{"formula": "VOF3", "sg": "P21/c, #14", "xc": "r²SCAN+rVV10", "principal EFG component Vzz at the V site [×10²¹ V/m²]": -4.92, "EFG asymmetry parameter η at the V site": 0.66, "magnitude of the V quadrupole coupling constant [MHz]": 6.18, "highest zero-field quadrupole resonance frequency of the V nuclei [MHz]": 1.26, "principal EFG component Vzz at the O site [×10²¹ V/m²]": -2.42, "EFG asymmetry parameter η at the O site": 0.37}
{"formula": "Al3BaGe3", "sg": "Pm-3n, #223", "xc": "r2SCAN", "EFG asymmetry parameter η at the Ge site": 0.00, "magnitude of the Ge quadrupole coupling constant [MHz]": 17.7, "highest zero-field quadrupole resonance frequency of the Ge nuclei [MHz]": 2.95}
{"formula": "CoMnZrP2", "sg": "I-4m2, #119", "xc": "r2SCAN", "ε″ (interband, 3 eV)": 15, "ε″ (interband, 5 eV)": 12}
{"formula": "PaCe3Cs3Se8", "sg": "R-3m, #166", "xc": "r²SCAN+rVV10", "number of 5p electrons per cesium atom in filled states": 6.0, "barycentre of the filled part of the Cs 5p band referenced to the valence band edge Ev [eV]": -9.53, "number of 5d electrons per cerium atom in filled states": 1.7, "number of 4f electrons per cerium atom in filled states": 1.2, "barycentre of the filled part of the Ce 4f band referenced to the valence band edge Ev [eV]": -0.46, "number of 6d electrons per protactinium atom in filled states": 2.4}
{"formula": "GaNbTa6", "sg": "Pm-3, #200", "xc": "r2SCAN", "calculated energy gap including spin-orbit interaction [eV]": 0.00}
{"formula": "LuNaFr2Cl6", "sg": "Fm-3m, #225", "xc": "r²SCAN + SOC", "r²SCAN energy gap with spin-orbit interaction [eV]": 5.91}
{"formula": "Cu3(PO4)2·H2O", "sg": "C2/c, #15", "xc": "HSE06", "calculated direct gap Eg^dir [eV]": 3.72}
{"formula": "ZnCdTl2F6", "sg": "P4/mmm, #123", "xc": "HSE06", "calculated direct gap Eg^dir [eV]": 5.17, "calculated energy gap including spin-orbit interaction [eV]": 4.94, "calculated Eg^dir (with SOC) [eV]": 5.02}
{"formula": "PtCuLa2O6", "sg": "P21/m, #11", "xc": "r2SCAN", "shear elastic modulus [GPa]": 62.6, "Young's modulus (Y) [GPa]": 166, "ν": 0.33, "mass density [g/cc]": 8.36, "bulk modulus [GPa]": 157, "universal anisotropy": 0.68}
{"formula": "C4H4BrCuO4PS", "sg": "P21/c, #14", "experiment": "volume = 12.62 Å³/atom (291 K, diffraction)", "xc": "r²SCAN+rVV10", "atomic volume [Å³ per atom]": 12.3}
{"formula": "Sc8MnAl2", "sg": "Immm", "xc": "r2SCAN", "magnetization [T]": 0.096, "electron spin polarisation at εF [%]": 48}
{"formula": "PtMn3Ti4", "sg": "Pmmm, #47", "xc": "r2SCAN", "density of states at the Fermi level [per eV per atom]": 0.45}
{"formula": "BiGaSbO6", "sg": "P-31c", "xc": "r2SCAN", "remark": "metallic, and in good metals electrons carry most of the heat", "bulk modulus divided by modulus of rigidity": 1.98, "longitudinal sound velocity [km/s]": 5.99, "transverse sound velocity [km/s]": 3.29, "Debye-averaged speed of sound [km/s]": 3.66, "T_Debye [K]": 473, "minimal lattice thermal conductivity (k_min) [W m⁻¹ K⁻¹]": 1.3}
{"formula": "K3BN2", "sg": "R-3c, #167", "xc": "r2SCAN", "E above hull [meV per atom]": 0.0, "atomization energy per atom [eV/atom]": 3.61, "mass density [g/cc]": 2.26}
{"formula": "PdRh4Sr2Sb3", "sg": "P-4m2, #115", "xc": "r2SCAN", "number of 5p electrons per antimony atom in filled states": 3.5, "band center ε_5p − EF of occupied Sb states [eV]": -3.84}
{"formula": "Y3RhAu2In3", "sg": "P-62m", "xc": "r2SCAN", "dNN(Rh–In) [Å]": 2.75, "dNN(Au–In) [Å]": 2.93, "dNN(Y–Au) [Å]": 3.05}